Computed values

## MoCu3 [Pm-3m], on the lattice of MoZn3
PBEsol results
net magnetic moment: 0.40 μB/atom

## CaMn2As2 [No. 164]
TM results
remark: not the ground state
net magnetic moment: 1.08 μB/atom

## Co3GeAl2 [No. 123]
PBEsol results
net magnetic moment: 0.21 μB/atom

## CrMn2Ni [No. 123], under uniaxial strain of +0.75% in the [100] direction
r²SCAN results
remark: doubtful
net magnetic moment: 1.35 μB/atom

## cubic BaFeO3 [No. 221]
HSE06 results
net magnetic moment: 0.80 μB/atom
experimental value: saturation moment per atom 0.7 μB (cubic perovskite, powder, in a saturating field, magnetisation)

## Mn2Co3In [No. 65]
AM05 results
net magnetic moment: 1.46 μB/atom

## Heusler MnFe2Si, sheared by +3.6% between the [110] and [001] axes
r²SCAN+SOC results
net magnetic moment: 0.75 μB/atom
experimental value: unstrained MnFe2Si (Fm-3m): saturation moment per atom 0.575 μB (saturation magnetization)

## Ce3Ni2O6 [No. 139]
HSE06 results
remark: doubtful
net magnetic moment: 0.36 μB/atom

## Sc5Co4Ni [No. 123], +2.4% axial strain along [100] at fixed cross-section
r²SCAN results
net magnetic moment: 0.12 μB/atom

## Co2Ni3Ag [P4/mmm], -0.75% biaxial strain in the (001) plane
HSE06 results
net magnetic moment: 1.14 μB/atom

## NbAgCo4 [No. 216]
r²SCAN+SOC results
remark: doubtful
net magnetic moment: 0.90 μB/atom

## CrHfAs2 [P-3m1], -2% biaxial strain in the (0001) plane
r²SCAN+SOC results
net magnetic moment: 0.00 μB/atom

## Mn3Fe2RuNi3Ga3 [No. 44]
HSE06 results
net magnetic moment: 1.49 μB/atom

## CsNaCrCl6 [No. 149], cell parameters taken from CsNaMoCl6
PBEsol results
net magnetic moment: 0.22 μB/atom

## Ti3AuN [No. 221], +1% equibiaxial strain in (001)
HSE06 results
net magnetic moment: 0.25 μB/atom

## Mo2Ru3Ni [No. 187], sheared by +6.75% between the [11-20] and [1-100] axes
r²SCAN results
net magnetic moment: 0.14 μB/atom

## TiWS2Te2 [P-6m2]
rVV10 results
remark: doubtful: the cells may be in different spin or electronic states, so their differences needn't come from the stated change
net magnetic moment: 0.05 μB/atom

## Mg3Ru2Ag [No. 123]
r²SCAN results
net magnetic moment: 0.31 μB/atom

## BaMn2As2O [P4/mmm]
AM05 results
net magnetic moment: 0.00 μB/atom

## Pt7Ni [No. 225], +2% equibiaxial strain in (001)
LDA results
remark: doubtful
net magnetic moment: 0.18 μB/atom

## ZrTiCl4F2 [No. 139]
SOGGA results
net magnetic moment: 0.24 μB/atom

## L12 Fe3Pt [Pm-3m], +1.2% biaxial strain in the (110) plane
TM results
net magnetic moment: 2.17 μB/atom
experimental value: unstrained Fe3Pt (Cu3Au (L1_2) type, ordered, Pm-3m): saturation moment per atom 2.2 μB (extrapolated to 0 K, magnetization)

## Ru2CoCu [No. 166]
AM05 results
remark: doubtful
net magnetic moment: 0.23 μB/atom

## Nb10FeCo [No. 139]
PBEsol results
net magnetic moment: 0.04 μB/atom

## Mn2RuC6P6 [P-31m]
LAK results
remark: not the ground state
net magnetic moment: 0.67 μB/atom

## MnAu5 [No. 189], at a pressure of 6 GPa
PBEsol+SOC results
net magnetic moment: 0.71 μB/atom

## Ni3Ag [No. 221]
TPSS results
net magnetic moment: 0.38 μB/atom

## PbRuTeO6 [P312]
LDA results
net magnetic moment: 0.22 μB/atom

## half-Heusler CoNbSb, cell parameters taken from CoZnSb
PBEsol+SOC results
net magnetic moment: 0.00 μB/atom

## TiCuAl [No. 74]
HSE06 results
net magnetic moment: 0.49 μB/atom

## Hf3MoCN3 [No. 221]
PBEsol+SOC results
net magnetic moment: 0.11 μB/atom

## V4SnN2Se [No. 187]
r²SCAN results
remark: doubtful
net magnetic moment: 0.01 μB/atom